Simulation summary

Within r²SCAN, hexagonal CsHgNO3Cl2 (space group #194) is found to have a lattice parameter a of 5.936 Å, a c lattice constant of 11.42 Å, a density of 4.446 g cm⁻³ and an average nearest-neighbour interatomic distance of 1.934 Å.
rhombohedral Mg2Zn2STe3 (space group #160) was studied in HSE06, where its lattice parameter a equals 4.317 Å, its c lattice constant equals 42.77 Å, its density equals 4.287 g cm⁻³ and its average nearest-neighbour interatomic distance equals 2.594 Å.
Within GGA-PBEsol, trigonal Al3P2As (space group #156) (P = 2 GPa) is found to have a lattice parameter a of 3.887 Å, a c lattice constant of 9.523 Å, a density of 2.903 g cm⁻³, an average nearest-neighbour interatomic distance of 2.364 Å, a shortest Al nearest-neighbour distance of 2.351 Å and a maximum first-shell Al–neighbour separation r_max of 2.434 Å.
hexagonal Co4Ni3Pd (space group #187) was studied in GGA-PBEsol, where its lattice parameter a equals 4.998 Å, its c lattice constant equals 4.059 Å, its density equals 9.800 g cm⁻³ and its average nearest-neighbour interatomic distance equals 2.452 Å.
rhombohedral LaFeO3 (space group #167) was studied in GGA-PBEsol, where its lattice parameter a equals 5.460 Å, its c lattice constant equals 13.12 Å, its density equals 7.143 g cm⁻³ and its average nearest-neighbour interatomic distance equals 2.041 Å. When LaFeO3 (orthorhombic perovskite, Pbnm setting, Pnma) is measured, the density is 6.656 g/cm³ (X-ray density).
Within r2SCAN+rVV10, H2Ca2O3 (space group P-3m1) (-0.8% uniaxial strain along [11-20]) is found to have a lattice parameter a of 3.473 Å, a c lattice constant of 7.878 Å, a density of 2.641 g cm⁻³, an average nearest-neighbour interatomic distance of 1.562 Å, a shortest Ca nearest-neighbour distance of 2.327 Å and a maximum first-shell Ca–neighbour separation r_max of 2.439 Å.
Pb2FeTaO6 (space group P4/mmm) (-1.2% biaxial strain in the (110) plane) was studied in r²SCAN (remark: not the ground state), where its lattice parameter a equals 3.980 Å, its c lattice constant equals 8.006 Å, its density equals 9.786 g cm⁻³, its average nearest-neighbour interatomic distance equals 2.113 Å, its shortest Fe nearest-neighbour distance equals 1.990 Å and its maximum first-shell Fe–neighbour separation r_max equals 2.038 Å.
triclinic C5H5NTe3 (space group #2) (ε_biax = +1.2% in the (001) plane) was studied in r2SCAN+D3(BJ), where its lattice parameter a equals 4.519 Å, its b equals 7.294 Å, its c lattice constant equals 13.47 Å, its density equals 3.633 g cm⁻³, its average nearest-neighbour interatomic distance equals 1.396 Å and its shortest C nearest-neighbour distance equals 1.086 Å.
monoclinic Zn3Sb2 (space group #12) (ε_biax = -2.4% in the (010) plane) was studied in r²SCAN, where its lattice parameter a equals 16.11 Å, its b equals 4.502 Å, its c lattice constant equals 7.440 Å, its density equals 5.958 g cm⁻³, its average nearest-neighbour interatomic distance equals 2.554 Å and its shortest Sb nearest-neighbour distance equals 2.576 Å. Measurements on unstrained Zn3Sb2 (phase not stated) find a density of 6.48 g/cm³ (single crystal, specific gravity).
tetragonal Sn2TiO4 (space group #135) (under uniaxial strain of +3% in the [110] direction) was studied in r²SCAN, where its lattice parameter a equals 8.641 Å, its c lattice constant equals 5.910 Å, its density equals 5.261 g cm⁻³, its average nearest-neighbour interatomic distance equals 2.017 Å, its shortest Ti nearest-neighbour distance equals 1.971 Å and its maximum first-shell Ti–neighbour separation r_max equals 2.003 Å. Measurements on unstrained Sn2TiO4 (P42/mbc) find a = 8.492, c = 5.923 Å (X-ray diffraction).
rhombohedral La2FeCoO6 (space group #148) was studied in r²SCAN, where its lattice parameter a equals 5.491 Å, its c lattice constant equals 13.19 Å, its density equals 7.069 g cm⁻³, its average nearest-neighbour interatomic distance equals 2.032 Å, its shortest La nearest-neighbour distance equals 2.434 Å and its maximum first-shell La–neighbour separation r_max equals 2.744 Å.
monoclinic C4H10Se (space group #4) (P = 1 GPa) was studied in rVV10, where its lattice parameter a equals 5.116 Å, its c lattice constant equals 10.43 Å, its density equals 1.771 g cm⁻³, its average nearest-neighbour interatomic distance equals 1.151 Å, its shortest Se nearest-neighbour distance equals 1.490 Å and its maximum first-shell Se–neighbour separation r_max equals 1.490 Å.
monoclinic Cu2GeS3 was studied in r²SCAN, where its lattice parameter a equals 6.420 Å, its b equals 11.21 Å, its c lattice constant equals 6.441 Å, its density equals 4.485 g cm⁻³, its average nearest-neighbour interatomic distance equals 2.246 Å and its ∠(a, c) of the conventional cell equals 109.0 deg. In experiments on it, a = 6.439, b = 11.307, c = 6.42 Å (polycrystal, powder XRD, on the paper's own axes) and the density is 4.36 g/cm³.
Li2CdIn (space group F-43m) was studied in GGA-PBEsol, where its lattice parameter a equals 6.661 Å, its density equals 5.420 g cm⁻³ and its average nearest-neighbour interatomic distance equals 2.884 Å.
orthorhombic ordered Cs0.75Na0.25Te (space group #71) was studied in HSE06, where its lattice parameter a equals 5.868 Å, its b equals 6.597 Å, its c lattice constant equals 20.60 Å, its density equals 3.883 g cm⁻³, its average nearest-neighbour interatomic distance equals 3.259 Å and its shortest Cs nearest-neighbour distance equals 3.894 Å.
Within r2SCAN+D3(BJ), C20H10N2 (space group P-1) is found to have a lattice parameter a of 3.769 Å, a b of 12.64 Å, a c lattice constant of 13.42 Å, a density of 1.452 g cm⁻³, an average nearest-neighbour interatomic distance of 1.171 Å and a shortest C nearest-neighbour distance of 1.081 Å. In the lab, it shows a = 3.79, b = 12.861, c = 13.503 Å (100 K, X-ray diffraction, on the paper's own axes).
Within r²SCAN, an isolated sheet of InGa2TeSe2 is found to have a lattice parameter a of 3.954 Å, a b of 20.57 Å, an average nearest-neighbour interatomic distance of 2.538 Å, a geometric thickness (center to center of the outermost atoms) of 5.323 Å, a shortest Te nearest-neighbour distance of 2.635 Å and a maximum first-shell Te–neighbour separation r_max of 2.801 Å.
CaPb2S3 (space group I4/mmm) was studied in HSE06, where its lattice parameter a equals 4.167 Å, its c lattice constant equals 17.68 Å, its density equals 5.957 g cm⁻³ and its average nearest-neighbour interatomic distance equals 2.871 Å.
Ta3Nb2Rh (space group P4/mmm) (+0.75% biaxial strain in the (001) plane) was studied in r²SCAN, where its lattice parameter a equals 3.292 Å, its c lattice constant equals 9.640 Å, its density equals 13.22 g cm⁻³, its average nearest-neighbour interatomic distance equals 2.820 Å, its shortest Nb nearest-neighbour distance equals 2.836 Å and its maximum first-shell Nb–neighbour separation r_max equals 3.292 Å.
C2H6Cl2SSe (space group P21) was studied in HSE06+D3, where its lattice parameter a equals 6.392 Å, its b equals 6.816 Å, its c lattice constant equals 8.035 Å, its density equals 2.029 g cm⁻³, its average nearest-neighbour interatomic distance equals 1.462 Å and its ∠(a, c) of the conventional cell equals 97.59 deg. In experiments on it, a = 6.338, b = 6.697, c = 7.977 Å (single crystal, 100 K, single-crystal X-ray diffraction, on the paper's own axes).
Within r²SCAN, HfMn2P2 (space group I4/mmm) is found to have a lattice parameter a of 3.819 Å, a c lattice constant of 8.839 Å, a density of 9.023 g cm⁻³ and an average nearest-neighbour interatomic distance of 2.333 Å.
Within r2SCAN+D3(BJ), triclinic C4H9NO2Se (space group #2) (under uniaxial strain of -1% in the [010] direction) is found to have a lattice parameter a of 5.191 Å, a b of 5.409 Å, a c lattice constant of 11.50 Å, a density of 2.018 g cm⁻³, an average nearest-neighbour interatomic distance of 1.152 Å and a shortest Se nearest-neighbour distance of 1.468 Å.
Within HSE06, orthorhombic Pb3SnS2Se2 (space group #25) is found to have a lattice parameter a of 4.250 Å, a b of 6.049 Å, a c lattice constant of 8.598 Å, a density of 7.230 g cm⁻³, an average nearest-neighbour interatomic distance of 2.928 Å and a shortest Pb nearest-neighbour distance of 2.944 Å.
Within r²SCAN, tetragonal CoAuSn (space group #139) (P = 6 GPa) is found to have a lattice parameter a of 3.994 Å, a c lattice constant of 12.32 Å, a density of 12.66 g cm⁻³, an average nearest-neighbour interatomic distance of 2.631 Å, a shortest Au nearest-neighbour distance of 2.625 Å and a maximum first-shell Au–neighbour separation r_max of 2.825 Å.
T1-Mo5Si3 was studied in r²SCAN, where its lattice parameter a equals 9.650 Å, its c lattice constant equals 4.896 Å, its density equals 8.217 g cm⁻³, its average nearest-neighbour interatomic distance equals 2.508 Å, its shortest Mo nearest-neighbour distance equals 2.448 Å and its maximum first-shell Mo–neighbour separation r_max equals 3.231 Å. Experiment gives it a = 9.642, c = 4.909 Å and a density of 8.24 g/cm³ (tetragonal).
Within HSE06, orthorhombic Ag3AsS4 (space group #31) (P = 0.5 GPa) is found to have a lattice parameter a of 7.870 Å, a b of 6.972 Å, a c lattice constant of 6.636 Å, a density of 4.805 g cm⁻³, an average nearest-neighbour interatomic distance of 2.313 Å and a shortest As nearest-neighbour distance of 2.171 Å. Experimentally, Ag3AsS4 (Pmn21) has a = 7.801, b = 6.973, c = 6.567 Å (diffraction, on the paper's own axes).
monoclinic C2H4O2SSe (space group #7) (P = 1.5 GPa) was studied in r2SCAN+D3(BJ), where its lattice parameter a equals 5.391 Å, its b equals 5.247 Å, its c lattice constant equals 8.487 Å, its density equals 2.675 g cm⁻³, its average nearest-neighbour interatomic distance equals 1.282 Å and its shortest O nearest-neighbour distance equals 1.447 Å. When C2H4O2SSe (Pc) is measured, a = 5.62, b = 5.429 Å (single crystal, 173 K, single-crystal X-ray diffraction, on the paper's own axes).
monoclinic ordered PdTe0.5Se1.5 (space group #7) (ε_biax = -0.75% in the (010) plane) was studied in rev-vdW-DF2, where its lattice parameter a equals 6.304 Å, its b equals 6.365 Å, its c lattice constant equals 6.318 Å, its density equals 7.563 g cm⁻³, its average nearest-neighbour interatomic distance equals 2.572 Å and its shortest Te nearest-neighbour distance equals 2.660 Å.
Within HSE06+D3, orthorhombic Ge2H6O2S (space group #63) (remark: doubtful: two programs disagree under rVV10) is found to have a lattice parameter a of 7.797 Å.
Ru2As2TeSe (space group P-1) (at 4 GPa) was studied in HSE06, where its lattice parameter a equals 6.139 Å, its b equals 6.151 Å, its c lattice constant equals 6.218 Å, its density equals 8.603 g cm⁻³, its average nearest-neighbour interatomic distance equals 2.438 Å and its shortest Ru nearest-neighbour distance equals 2.369 Å.
Within HSE06, orthorhombic CsMg3ZnPAs2 (space group #25) is found to have a lattice parameter a of 4.290 Å, a b of 4.428 Å, a c lattice constant of 10.71 Å, a density of 3.687 g cm⁻³ and an average nearest-neighbour interatomic distance of 2.737 Å.
triclinic TaMo4Se10 (space group #1) (P = 1.5 GPa) was studied in r2SCAN+D3(BJ), where its lattice parameter a equals 5.766 Å, its b equals 6.526 Å, its c lattice constant equals 8.806 Å, its density equals 7.518 g cm⁻³, its average nearest-neighbour interatomic distance equals 2.522 Å and its shortest Ta nearest-neighbour distance equals 2.549 Å.